Computed values

DFT-r2SCAN run on NaAgF4 in C2/m finished: volume per atom = 13.5 Å³ per atom [experimental value: NaAgF4 (I4/mcm): volume = 13.50 Å³/atom (diffraction)]
DFT-r2SCAN run on Na2CaSiO4 in I-4, no. 82 finished: volume per atom = 14.2 Å³ per atom [experimental value: Na2CaSiO4 (P213): volume = 13.08 Å³/atom (diffraction)]
DFT-r2SCAN run on Lu4PdGa12 in Im-3m finished: volume per atom = 17.8 Å³ per atom
r²SCAN+rVV10 run on CsSbB6O12 in R3 finished: volume per atom = 13.5 Å³ per atom